| Crystal | Symmetry | System | Theory | Remark | Result | expt. |
|---|---|---|---|---|---|---|
| ordered SnS0.8Se1.2 | P3m1 | point defect V_S^0 (site 4 of 4), 45-atom cell | r2SCAN+rVV10 | - | theoretical largest Eg near the Fermi energy 0.828 eV; theoretical gap between the highest occupied and lowest unoccupied levels 0.828 eV | undoped SnS0.8Se1.2 (alloy, P-3m1): optical gap 1.53 eV (300 K, piezoreflectance) |
| CrCoCu2O4 | C2/m | - | TPSSh | - | theoretical largest Eg near the Fermi energy 2.029 eV; theoretical gap between the highest occupied and lowest unoccupied levels 2.029 eV; maximum local spin moment 2.756 μ_B | - |
| (010)-oriented Ga4Ir2Sr3 surface | C2/m | 8.9 Å film | vdW-DF | - | average DOS within approximately ±0.2 eV of the Fermi level 0.632 states/eV per atom | - |
| indium(III) antimonide-IV | Cmcm | point defect Pb_In (site 1 of 2), 1 in 12 | HSE | doubtful | average DOS within approximately ±0.4 eV of the Fermi level 0.281 states/eV per atom | - |
| distrontium cuprate | Immm | - | HSE | - | average DOS within approximately ±0.4 eV of the Fermi level 0.095 states/eV per atom | - |
| (100)-oriented RhIrBaB2 surface | I-4m2 | 3.9 Å film | r²SCAN | - | surface energy per unit area 1.52 J m⁻² | - |
| ZnPSeS2 | - | point defect Se_S^0 in a sheet, 30-atom cell | HLE16 | - | E_vac − E_VBM 7.50 eV | - |
| Sn3CuPd12 | P4/mmm | point defect V_Pd^0 (site 3 of 5), 32-atom cell, from the pure elements | PET-OMat-S (machine-learned potential) | - | E_f 1.00 eV | - |
| CuC3NH4I | - | neutral N-on-C antisite (next to 1 H) in a sheet, 40-atom cell | HSE | - | theoretical largest Eg near the Fermi energy 1.955 eV; theoretical gap between the highest occupied and lowest unoccupied levels 1.955 eV; total spin magnetic moment of the cell 1 μ_B; maximum local spin moment 0.217 μ_B | - |
| Al3AgLa3Ge2 | P31m | - | r²SCAN | - | lattice parameter along the a axis 7.363 Å; c lattice constant 4.480 Å | - |
| ZnSnCdO3 | P21/m | point defect Cd_Sn^0, 24-atom cell, from the pure elements | r2SCAN+D3(BJ) | - | E_f 1.39 eV | - |
| SnLaMg | P63/mmc | point defect As_Sn, 1 in 12 | GGA-PBEsol | - | substitution energy -0.41 eV | - |